Calculated properties

- InKO2 (P63/mmc), +1% biaxial strain in the (11-20) plane: N12 volume 14.5 Å³ per atom
- InGaS2Se (Cm), +2.25% biaxial strain in the (001) plane, other dimensions held: HSE06 mean distance to the nearest neighbour 2.377 Å, shortest distance from S to its first shell of neighbours 2.332 Å, longest distance from S to its first shell of neighbours 2.530 Å
- SnMo3S7Te (P3m1): LDA (VWN) density of states within about 0.4 eV of the Fermi level 0.103 states/eV per atom
- MoTiP (Pmmn): MS-B86bl density of states within about 0.2 eV of the Fermi level 0.626 states/eV per atom
- AuLi5O4 (C2/m): r2SCAN static permittivity 7.5
- Pt3S8 (R-3): vdW-DF2 density of states within about 0.4 eV of the Fermi level 0.557 states/eV per atom
- Cs2AgGaCl6 (Fm-3m): SCAN calculated band gap 1.35 eV
- LiKTe (Pnma): HSE06 calculated band gap 3.34 eV
- BiYNa2Te4 (P2/m), +1% biaxial strain in the (100) plane: WC volume 32.0 Å³ per atom
- Mo2Cr3Fe (R-3m), at 8 GPa: PBEsol (remark: without LO-TO splitting) top optical phonon 415 cm⁻¹
- TaCs3O2S2 (Imm2): r2SCAN mean electronic relative permittivity 2.841, long-wavelength refractive index (mean over directions) 1.686
- HfSe2Cl2 (P-1): r2SCAN (remark: doubtful: it includes the strain energy of another functional's geometry) energy of formation -1.49 eV per atom
- ThLi2Rb2O4 (C2/m): r2SCAN (remark: doubtful) hole mass (harmonic mean over directions) 3.258 m_e
- Heusler AlCu2Ti, +0.8% biaxial strain in the (001) plane: MS0 density of states within about 0.2 eV of the Fermi level 0.396 states/eV per atom, mean Fermi velocity 5.347 10⁵ m/s, energy relative to the unstrained cell 0.264 meV/atom, mean in-plane stress, positive in tension 0.922 GPa
- K3CsH4O4 (P1): r2SCAN+D3(BJ) (remark: doubtful) hole mass (harmonic mean over directions) 2.896 m_e
- Sb2Te5 (Fdd2): PBEsol volume 38.7 Å³ per atom
- Ga2Hg2Se3Te (R3m), on the lattice of In2Ga2Se3Te: HSE06+D3(BJ) (remark: doubtful) calculated smallest direct gap 0.786 eV
- TeAsCl (P3m1): LDA (remark: without LO-TO splitting) top optical phonon 246 cm⁻¹
- ZrAgAl (P-6m2), -0.75% uniaxial strain along [0001]: r2SCAN (remark: without LO-TO splitting) top optical phonon 309 cm⁻¹
- In2AgCuSe2Te2 (P1): r2SCAN lowest optical phonon at the zone centre (negative if imaginary) 39.84 cm⁻¹
- PbSe (I4/mmm): r2SCAN+rVV10 calculated band gap 0.57 eV [measured: PbSe (cubic, Fm-3m): band gap = 0.28 eV (298 K)]
- GaCu2Sr (C2/m): HSE06 energy of formation -0.27 eV per atom
- ScSb2 (I4/mcm): PBEsol energy of formation -0.59 eV per atom
- Zn3MgHg2S6 (Cm), +4.5% shear strain between [001] and [010]: PBEsol energy relative to the unstrained cell 2.916 meV/atom, shear stress 0.958 GPa
- GaPSSe3 (P1), on the lattice of GaAsSSe3: HSE06 (remark: without LO-TO splitting) top optical phonon 514 cm⁻¹
- rhombohedral Bi2Te3 (R-3m), at 1.5 GPa: r2SCAN+D3(BJ) volume 33.5 Å³ per atom [measured: Bi2Te3 (R-3m) at ambient pressure: volume = 33.87 Å³/atom (diffraction)]
- oxide argyrodite Li6PO5Br: BLYP mean electronic relative permittivity 2.782, long-wavelength refractive index (mean over directions) 1.668, birefringence (extraordinary less ordinary index) 0.000
- Lu2N (R-3m), on the lattice of Sc2N: PET-OMat-S (machine-learned potential) lowest optical phonon at the zone centre (negative if imaginary) 112.5 cm⁻¹
- RuAsSe (P21/c): r2SCAN shear modulus (Hill average) 101.6 GPa, Young's modulus (Hill average) 248.8 GPa, Poisson's ratio (Hill average) 0.224, longitudinal speed of sound in a polycrystal 5.981 km/s, transverse speed of sound in a polycrystal 3.566 km/s
- SnNbS2Se2 (P-3m1): r2SCAN+D3(BJ) density of states within about 0.2 eV of the Fermi level 0.358 states/eV per atom
- Hg5Se2Te3 (R3m): PBEsol (remark: without LO-TO splitting) top optical phonon 165 cm⁻¹
- PtSi (P4/nmm): r2SCAN volume 14.5 Å³ per atom [measured: PtSi (Pnma): volume = 14.79 Å³/atom (diffraction)]